Calculated properties

SCAN+rVV10 predicts that ordered TiTe2.5Se0.5 (space group Pm, #6) has an electronic density of states near the Fermi level (within about 0.4 eV) of 0.312 states/eV per atom.
vdW-DF predicts that the (001) surface of BaCuBSe3 (space group C2/m) (21.2 Å film) has a specific surface energy of 0.25 J m⁻².
PET-OMat-S (machine-learned potential) predicts that a neutral As vacancy in Ga3P2As (space group P63mc) (36-atom cell, from the pure elements) has an E_form of 2.64 eV.
HISS predicts that a (11-20) surface slab of ordered Mg0.25Zn0.75Te (ca. 11 Å thick, outermost tellurium exchanged for sulfur) has an E_vac − E_CBM of 2.86 eV.
r2SCAN+SOC gives Sr2PtAuAl12 (space group I4/mmm, #139) an electronic density of states near the Fermi level (within about 0.4 eV) of 0.231 states/eV per atom.
r2SCAN meta-GGA predicts that carbon on the nitrogen site in Ti4ZnInN2 (space group P-6m2, #187) (1 of 8 replaced) has a substitutional energy of 1.57 eV.
PET-OMat-S (machine-learned potential) predicts that a neutral yttrium-on-iron antisite defect in Y2Fe3Al (space group P63/mmc, #194) (vs. pure elements, 36 atoms/cell) has an E_form of 1.73 eV.
DFT (PBEsol) gives zirconium on the iridium site in A15 Nb3Ir (1 of 8 replaced) (remark: doubtful) a substitutional energy of 2.45 eV.
r2SCAN meta-GGA predicts that MgYPdAg(110) (space group F-43m, #216) (21.6 Å thick layer) has a specific surface energy of 1.01 J m⁻².
HSE06 hybrid DFT predicts that a neutral Cu vacancy in Zr3PtCu2Al3 (space group P31m) (27-atom cell, from the pure elements) (remark: doubtful: it includes the strain energy of another functional's geometry) has an E_form of 2.21 eV.
rSCAN gives Y2VAsO8 (space group I-4m2) a theoretical smallest direct gap of 3.900 eV.
PET-OMat-S (machine-learned potential) predicts that ScZrRuCo (space group F-43m, #216) has an average volume per atom of 16.4 Å³/atom.
HSE06 hybrid DFT gives WSi5C5N (space group P1, #1) (widely separated impurity pair) an electronic density of states near the Fermi level (within about 0.4 eV) of 0.321 states/eV per atom.
HSE06 hybrid DFT gives CsCo2Se2 (space group I4/mmm, #139) an electronic density of states near the Fermi level (within about 0.4 eV) of 0.157 states/eV per atom, a spin polarization around the Fermi energy of -99.95 % and a max. atomic spin moment m_s of 2.361 μ_B. Experiment gives it an ordered moment of 0.52 μB (single crystal, for Co, SQUID-VSM magnetisation).
r2SCAN+SOC predicts that W5Ag2(100) (space group C2/m, #12) (9.2 Å thick layer) has an E_vac − E_F of 4.39 eV.
DFT-LDA predicts that a neutral O interstitial in Ti8GaC4 (space group I4/m) (26-atom cell) has an electronic density of states near the Fermi level (within about 0.4 eV) of 0.557 states/eV per atom.
HISS predicts that an ultrathin sheet of Ta2W2O11 (space group R-3m, #166) (N = 2 layers) has a VBM depth below vacuum of 10.82 eV.
v2-sregTM predicts that antimony on the tellurium site (site 3 of 4) in Cd5ZnTe6 (space group R3, #146) (1 of 12 replaced) (remark: doubtful: the moment doesn't fit the electron count, so bands are partly filled on this k-mesh) has a net spin magnetisation per cell of 0.518 μ_B and a max. atomic spin moment m_s of 0.086 μ_B.
r2SCAN meta-GGA gives Rh3P2 (space group C222) a unit-cell edge length a of 4.729 Å, a b of 4.731 Å and a lattice parameter c of 6.205 Å.
r2SCAN meta-GGA predicts that bismuth on the titanium site in AgCrTiS4 (space group I212121, #24) (1 of 4 replaced) has a net spin magnetisation per cell of 11.1 μ_B and a max. atomic spin moment m_s of 2.825 μ_B.
PBEsol+SOC predicts that tetragonal rutile VO2 has an electronic density of states near the Fermi level (within about 0.2 eV) of 0.513 states/eV per atom, a max. atomic spin moment m_s of 1.029 μ_B and a highest atom-resolved orbital moment m_L in absolute value of 0.021 μ_B.
OFR2 gives zinc on the aluminum site (site 7 of 7) in Ti5Al11 (space group P4mm, #99) (1 of 22 replaced) (remark: doubtful: it includes the strain energy of another functional's geometry) a substitutional energy of 0.39 eV.
HSE06 hybrid DFT gives Y4SiSbTe2 (space group P2/m, #10) an electronic density of states near the Fermi level (within about 0.4 eV) of 0.247 states/eV per atom.
DFT-LDA gives selenium on the nitrogen site in Zr3TiN (space group R-3m, #166) (1 of 7 replaced) an electronic density of states near the Fermi level (within about 0.4 eV) of 0.939 states/eV per atom.